We ran rev-vdW-DF2 on PdHF6 (C2/m) (-1.5% biaxial strain in the (001) plane) and found that its cell volume per atom is 11.7 A^3/atom. When CrPt5 (P4/mmm) is calculated with DFT-PBEsol, the net magnetization is 0.07 μ_B/atom. When MnCo2Pt9 (P4/mmm) is calculated with PBEsol+SOC, the net magnetization is 0.83 μ_B/atom. We ran hybrid DFT (HSE06) on K₂O₉Ti₄ (C2/m) (-2.4% uniaxial strain along [010]) and found that its computed bandgap energy is 5.00 eV. As measured, unstrained K2O9Ti4 (C2/m) has a band gap of 3.54 eV (optical absorption edge).